In the lab, bulk PbSnO3 (Fd-3m) shows a band gap of 2.8 eV (powder, UV-vis diffuse reflectance). With hybrid DFT (HSE06), we obtain for the lead metastannate (11-20) surface [R-3c] (thickness t = 5.8 Å) a theoretical energy band gap of 4.51 eV.
Calculations on a neutral Ca vacancy in CaMg2MnSe4 [Fmmm] (32-atom cell, from the pure elements) with MACE-MPA-0 (machine-learned potential) yield a formation energy of 3.47 eV.
Calculations on a nanosheet of ZrSnS2Se2 [Pmn2_1] (1 layer thick) with HSE06+D3(BJ) yield a theoretical energy band gap of 0.85 eV.
Calculations on a Ni-for-Pt substitution (site 3 of 4) in HfPt9Zn2 [P4/mmm] (substituted fraction x = 1/18) with hybrid DFT (HSE06) yield a substitutional energy of 0.52 eV.